| compound | symmetry | case | theory | result | observed |
|---|---|---|---|---|---|
| orthorhombic NiCo3B2 | Fmm2 | - | r²SCAN | cell parameter a 4.219 angstrom; lattice parameter b 6.969 angstrom; lattice parameter c 7.034 angstrom; ρ 8.257 g/cc; average distance from each atom to its closest neighbor 2.115 angstrom | - |
| rhombohedral NaBiTi2O6 | R3 | -1.2% biaxial strain in the (0001) plane | r²SCAN | cell parameter a 5.399 angstrom; lattice parameter c 13.73 angstrom; ρ 6.089 g/cc; average distance from each atom to its closest neighbor 1.965 angstrom; smallest first-neighbour distance of bismuth 2.320 angstrom; longest center-to-vertex distance in the Bi coordination polyhedron 2.415 angstrom | unstrained Na0.5Bi0.5TiO3 (alloy, rhombohedral perovskite, R3c): density 6.01 g/cm³ (ceramic, X-ray density, powder XRD Rietveld) |
| tetragonal Fe6GaGe | P4/mmm | - | PBEsol | cell parameter a 3.593 angstrom; lattice parameter c 7.194 angstrom; ρ 8.537 g/cc; average distance from each atom to its closest neighbor 2.539 angstrom; smallest first-neighbour distance of iron 2.539 angstrom; longest center-to-vertex distance in the Fe coordination polyhedron 2.545 angstrom | - |
| triclinic ZrSnPt2Se8 | P1 | -1% biaxial strain in the (001) plane | r2SCAN+rVV10 | cell parameter a 7.037 angstrom; lattice parameter b 7.044 angstrom; lattice parameter c 13.27 angstrom; ρ 7.218 g/cc; average distance from each atom to its closest neighbor 2.553 angstrom; smallest first-neighbour distance of zirconium 2.597 angstrom | - |
| CdBe4S3Te2 | Imm2 | - | HSE06 | cell parameter a 3.732 angstrom; lattice parameter b 3.788 angstrom; lattice parameter c 27.32 angstrom; ρ 4.299 g/cc; average distance from each atom to its closest neighbor 2.252 angstrom; smallest first-neighbour distance of cadmium 2.526 angstrom | - |
| tetragonal Nb12MoW3 | I4/mmm | -1% biaxial strain in the (001) plane | r²SCAN | cell parameter a 9.137 angstrom; lattice parameter c 6.570 angstrom; ρ 10.67 g/cc; average distance from each atom to its closest neighbor 2.810 angstrom; smallest first-neighbour distance of molybdenum 2.809 angstrom; longest center-to-vertex distance in the Mo coordination polyhedron 2.809 angstrom | - |
| orthorhombic HfTiNi2Si2 | Amm2 | +3% biaxial strain in the (001) plane | r²SCAN | cell parameter a 3.722 angstrom; lattice parameter b 3.617 angstrom; lattice parameter c 13.15 angstrom; ρ 7.502 g/cc; average distance from each atom to its closest neighbor 2.510 angstrom; smallest first-neighbour distance of titanium 2.403 angstrom | - |
| triclinic C16H11ClO | P1 | +0.5% biaxial strain in the (001) plane | r2SCAN+D3(BJ) | cell parameter a 3.840 angstrom; lattice parameter b 6.464 angstrom; lattice parameter c 12.03 angstrom; ρ 1.463 g/cc; average distance from each atom to its closest neighbor 1.168 angstrom; smallest first-neighbour distance of chlorine 1.735 angstrom | C16H11ClO (P1): a = 3.865, b = 6.523, c = 12.17 Å (single crystal, 100 K, single-crystal X-ray diffraction, on the paper's own axes) |